Computed values

LDA run on Cu3Au-type Pt3Sn, at 8 GPa finished: average volume per atom = 15 A^3/atom; vs measured: Pt3Sn (Pm-3m) at ambient pressure: volume = 16.00 Å³/atom (diffraction)